Computed values

r2SCAN meta-GGA run on wurtzite ZnS (P63mc), +3% biaxial strain in the (11-20) plane finished: harmonic average of the effective mass of holes over crystal directions = 0.485 m_e, strain energy = 14.78 meV/atom, average of the two in-plane principal stresses (tension taken as positive) = 4.265 GPa; vs experiment: unstrained ZnS (P63mc): hole mass 1.4 m_e (along c, top)
r2SCAN meta-GGA run on CuIn2SbSe2 (I-4m2) finished: G_Hill = 21.41 GPa, polycrystalline Young's modulus (Hill) = 56.61 GPa, C11 = 91.26 GPa, C12 = 27.54 GPa, C13 = 44.00 GPa, C33 = 65.49 GPa
HSE06+D3(BJ) run on C9H8BrNS (P-1) (remark: doubtful) finished: average electron effective mass = 3.47 m_e
HSE06 hybrid DFT run on YLu2Sc3Pd6 (Immm), -1% uniaxial strain along [001] finished: average volume per atom = 19.4 Å³ per atom
DFT (PBEsol) run on ordered Ge0.75Si0.25C (Pm) finished: average volume per atom = 12.0 Å³ per atom
DFT (PBEsol) run on Ga5Al2N5Sb2 (R3m) finished: electronic density of states near the Fermi level (within about 0.4 eV) = 0.129 states/eV per atom
DFT (PBEsol) run on Fe4Pt3Co (C2/m) finished: electronic density of states near the Fermi level (within about 0.2 eV) = 0.855 states/eV per atom, near-EF spin polarization = -38.72 %, maximum atom-resolved spin moment = 2.845 μ_B
DFT (PBEsol) run on Rh3Pb2S2 (R-3m), +0.8% biaxial strain in the (0001) plane finished: electronic density of states near the Fermi level (within about 0.2 eV) = 0.560 states/eV per atom, strain energy = 1.505 meV/atom, average of the two in-plane principal stresses (tension taken as positive) = 1.572 GPa